Computed values

| formula | space group | system | theory | atomic volume [Å³/atom] | experimental value |
|---|---|---|---|---|---|
| Mn3TiN3 | P4/mmm | - | r2SCAN | 10.2 | - |
| GaHfSbO6 | P321 | - | r2SCAN+rVV10 | 11.1 | - |
| Ni$_{2}$Ga$_{2}$O$_{5}$ | Cmcm | - | r2SCAN+U | 9.9 | - |
| PtSe | R-3m | no spin | r2SCAN+rVV10 | 19.6 | - |
| Gd$_{2}$Mg$_{2}$O$_{5}$ | P$\bar{1}$ | - | r2SCAN | 13.0 | - |
| Cu2Ta2Se5 | Cmcm | - | r2SCAN+rVV10 | 20.1 | - |
| CuSc$_{3}$O$_{6}$ | P2/c | - | r2SCAN | 10.8 | - |
| MgIn$_{2}$SiN$_{4}$ | P2$_{1}$ | - | r2SCAN | 13.0 | - |
| FeGeTe$_{3}$ | Pca2$_{1}$ | - | r2SCAN+rVV10 | 23.8 | - |
| YNb$_{3}$C$_{3}$ | P1 | - | r2SCAN | 13.9 | - |
| CsRb$_{4}$GeO$_{3}$(NH)(NH$_{2}$) | P$\bar{1}$ | - | B3LYP | 20.3 | - |
| half-Heusler MnAuSb | - | - | r2SCAN+rVV10 | 21.7 | volume 21.58 Å³/atom (diffraction) |
| La$_{2}$CuMnO$_{5}$ | P$\bar{6}$m2 | - | r2SCAN+U | 16.0 | - |
| In$_{3}$Ti$_{2}$N$_{5}$ | R3m | - | r2SCAN | 14.1 | - |
| Ta2WO7 | P-1 | - | r2SCAN+rVV10 | 11.6 | - |
| FeAl$_{2}$Rh$_{3}$O$_{9}$ | P6$_{3}$/mmc | - | r2SCAN+U | 10.2 | - |